First-principles data

Q: What does DFT (r2SCAN) give for LiAlSiO₄ (Pc, No. 7)?
A: The calculated VBM–CBM gap is 5.95 eV.

Task: estimate the hybrid DFT (HSE06) result for Tl₂SrSe₂ (R3̄m, No. 166).
Answer: calculated VBM–CBM gap 1.82 eV

Q: What does DFT (r2SCAN) give for NaLi₁₁Cu₅AgSn₆ (P3m1, No. 156)?
A: The calculated VBM–CBM gap is 0.00 eV.

Task: estimate the hybrid DFT (HSE06) result for TiSi₂O₆ (P4₃2₁2, No. 96).
Answer: calculated VBM–CBM gap 6.19 eV

Task: estimate the hybrid DFT (HSE06) result for AuSc₁₇Ga₆O₃₆ (P1, No. 1).
Answer: calculated VBM–CBM gap 3.07 eV

Task: estimate the hybrid DFT (HSE06) result for scandium niobate (C2/m, No. 12).
Answer: calculated VBM–CBM gap 4.81 eV
When ScNbO4 (P2/c) is measured, the optical gap is 4.8 eV (from a fit with excitons, not a Tauc plot, at room temperature, by diffuse reflectance, on a powder).

Task: estimate the hybrid DFT (HSE06) result for Mg₁₀Ni₅Sc₄O₂₁ (C2/m, No. 12).
Answer: calculated VBM–CBM gap 5.10 eV

Q: What does hybrid DFT (HSE06) give for NaAgZnGeO₄ (I4̄, No. 82)?
A: The calculated VBM–CBM gap is 2.45 eV.

Q: What does r²SCAN+rVV10 give for cubic perovskite barium germanate?
A: The calculated VBM–CBM gap is 0.00 eV.

Task: estimate the hybrid DFT (HSE06) result for Sc₂Ga₄O₉ (P3̄c1, No. 165).
Answer: calculated VBM–CBM gap 5.53 eV

Q: What does hybrid DFT (HSE06) give for SrTi₂O₅ (Cmcm, No. 63)?
A: The calculated VBM–CBM gap is 4.92 eV.

Q: What does r²SCANh give for Be₇PbGe₈P₁₆ (P4̄, No. 81)?
A: The calculated VBM–CBM gap is 0.00 eV.

Task: estimate the DD-r²SCANH with spin-orbit coupling result for SrAs₂O₆ (P3̄1m, No. 162).
Answer: calculated VBM–CBM gap 7.27 eV

Q: What does DFT (r2SCAN) give for CuGeAsS (R3m)?
A: The calculated VBM–CBM gap is 0.00 eV.

Q: What does DFT (r2SCAN) give for Cd₃Zn₄Al₄Se₁₂ (P1, No. 1)?
A: The calculated VBM–CBM gap is 2.48 eV.

Task: estimate the r²SCANh result for LuMgAlSe4 (Imma).
Answer: calculated VBM–CBM gap 1.63 eV